{"compound": "W2C", "space_group": "I4/mcm", "method": "HSE12s", "frequency of the lowest Γ-point optical mode (negative values denote imaginary frequencies) [1/cm]": 109.7}
{"compound": "ZnSnF6", "space_group": "R-3", "method": "DFT-PBEsol", "enthalpy of formation [eV per atom]": -2.06}
{"compound": "Na2LaO6I", "space_group": "R-3", "method": "MACE-MPA-0 (machine-learned potential)", "enthalpy of formation [eV per atom]": -1.83}
{"compound": "Cr3FeW2", "space_group": "Amm2, no. 38", "method": "MACE-MPA-0 (machine-learned potential)", "frequency of the lowest Γ-point optical mode (negative values denote imaginary frequencies) [1/cm]": 108.8}
{"compound": "Ag2BInSe4", "space_group": "I-4, no. 82", "method": "PET-OMat-S (machine-learned potential)", "Voigt–Reuss–Hill shear modulus [GPa]": 17.42, "VRH Young's modulus [GPa]": 47.15, "stiffness matrix element C11 [GPa]": 73.41, "stiffness matrix element C12 [GPa]": 44.34, "stiffness matrix element C13 [GPa]": 45.46, "stiffness matrix element C33 [GPa]": 66.59}
{"compound": "NaSbSe2", "space_group": "R-3m, no. 166", "system": "-0.75% (11-20) biaxial strain", "method": "DFT-PBEsol", "strain-induced change in total energy [meV/atom]": 0.705, "mean biaxial stress (tension positive) [GPa]": -0.602}
{"compound": "Ba2O3Zn", "space_group": "Pnma, no. 62", "system": "same cell size and shape as Sr2ZnO3", "method": "DFT (r2SCAN)", "frequency of the lowest Γ-point optical mode (negative values denote imaginary frequencies) [1/cm]": 51.52}
{"compound": "AuCu4", "space_group": "I4/m, no. 87", "method": "hybrid DFT (HSE06)", "V/N [Å^3/atom]": 13.2}
{"compound": "Al3Cu2Sm6Zn", "space_group": "Cmmm, no. 65", "method": "DFT-PBEsol", "enthalpy of formation [eV per atom]": -0.22}
{"compound": "Nb2O5", "space_group": "Fdd2, no. 43", "method": "DFT-PBEsol", "remark": "doubtful", "V/N [Å^3/atom]": 24.1, "lab value": "Nb2O5 (C2/c): volume = 11.91 Å³/atom (diffraction)"}
{"compound": "Al2Co2GaSi", "space_group": "Imma, no. 74", "method": "GAM", "V/N [Å^3/atom]": 13.0}
{"compound": "Ca3N2", "space_group": "P-3m1, no. 164", "method": "AM05", "theoretical smallest valence-to-conduction band gap at the same k-point [eV]": 2.046, "lab value": "Ca3N2 (α, anti-bixbyite, Ia-3): band gap = 1.55 eV"}
{"compound": "ordered MgGe0.5Si0.5N2", "space_group": "I-4, no. 82", "method": "PET-OMat-S (machine-learned potential)", "enthalpy of formation [eV per atom]": -0.90}
{"compound": "Be3Hg2ZnS6", "space_group": "P3m1", "system": "-3.6% biaxial strain in the (0001) plane, other dimensions held", "method": "DFT-PBEsol", "strain-induced change in total energy [meV/atom]": 24.91, "mean biaxial stress (tension positive) [GPa]": -6.552}
{"compound": "BaPbCdO2Cl2", "space_group": "Cm", "method": "SCAN+rVV10", "V/N [Å^3/atom]": 22.5}
{"compound": "AlCuSe4Sn", "space_group": "I-4, no. 82", "system": "-1% (001) biaxial strain", "method": "DFT (r2SCAN)", "remark": "without LO-TO splitting", "maximum zone-center phonon frequency (no LO-TO splitting) [1/cm]": 354}